As measured, BeNaSb (Ni2In type, P63/mmc) has a density of 3.71 g/cm³ (directly measured density). At the DFT (r2SCAN) level, BeNaSb (space group P-6m2) shows a ρ of 3.579 g cm⁻³, a mean nearest-neighbor separation of 2.724 Å, an a-axis lattice constant of 4.144 Å, a length of lattice vector c of 4.795 Å and a mean bond length between the Na site and its 12 nearest neighbours of 3.387 Å.
According to hybrid DFT (HSE06), SnRhScMg (space group F-43m) has an electronic DOS in a window of about ±0.2 eV centered on the Fermi energy of 0.422 states/eV per atom.
According to PBEsol+SOC, Co2Ni2Ga3Hg (space group Fmmm) has an electronic DOS in a window of about ±0.4 eV centered on the Fermi energy of 0.629 states/eV per atom, a maximum spin magnetic moment on a single atom of 0.718 μB and a magnitude of the largest atomic orbital magnetic moment of 0.049 μB.
According to DFT (LDA), ordered Ge0.75Si0.25 (space group P-4m2) (4 GPa) (remark: doubtful: the gap is so narrow that the bands may be inverted) has a hole effective mass mh* harmonically averaged over directions of 0.102 m_0.
At the DFT (r2SCAN) level, PdV2 (space group P4/nmm) shows an electronic DOS in a window of about ±0.2 eV centered on the Fermi energy of 0.874 states/eV per atom, a directionally averaged bare plasma frequency of 4.598 eV, an in-plane Drude plasma frequency of 5.282 eV, a bare c-axis plasma frequency ωp,c of 2.758 eV, a product of resistivity and electron mean free path, averaged over directions of 9.139 10⁻¹⁶ Ω m² and a (ρλ)_ab of 6.962 10⁻¹⁶ Ω m².
According to PET-OMAD-S+D3(BJ) (machine-learned potential), ZnGeN2 (space group R-3m) has an incompressibility of 218 GPa.
According to SevenNet-l3i5 (machine-learned potential), PtLa2O2 (space group I4/mmm) has a lowest zone-centre optic mode frequency (negative when imaginary) of 22.85 1/cm.
According to hybrid DFT (HSE06), Ni5Cr (space group F-43m) (remark: not the ground state) has a volume per atom of 12.1 Å³/atom.
According to r2SCAN+SOC, LaGe (space group Pnma) has an electronic DOS in a window of about ±0.2 eV centered on the Fermi energy of 0.768 states/eV per atom.
According to DFT (PBEsol), ZrV2C (space group P63/mmc) has a formation energy per atom of -0.28 eV per atom.
According to hybrid DFT (HSE06), MoTi3Si2 (space group Fmm2) (+2% axial strain in the [010] direction) has an electronic DOS in a window of about ±0.2 eV centered on the Fermi energy of 0.583 states/eV per atom, an energy relative to the unstrained structure of 5.290 meV per atom and a uniaxial normal stress (compression negative) of 5.675 GPa.
According to DFT (r2SCAN), Pd2ScLa (space group P4/mmm) has an a-axis lattice constant of 3.388 Å, a ρ of 7.871 g cm⁻³ and a mean nearest-neighbor separation of 2.923 Å.
At the PBEsol+D3(BJ) level, CuF3 (space group C2/m) shows a magnetic moment of 0.00 μB/atom.
According to optB86b-vdW, Ag3Zr6TiHf2 (space group Cmmm) has an electronic DOS in a window of about ±0.4 eV centered on the Fermi energy of 0.887 states/eV per atom.
Experiment gives Bi2Te3 (R-3m) a highest zone-centre phonon of 137.6 cm⁻¹ (4 K, Raman scattering). According to HSE06+D3(BJ), rhombohedral Bi2Te3 (space group R-3m) (remark: without LO-TO splitting) has an ω_max(Γ) of 153 1/cm.
At the hybrid DFT (HSE06) level, TaAu3Se2Te2 (space group Cmm2) shows a computed band gap Eg of 1.50 eV.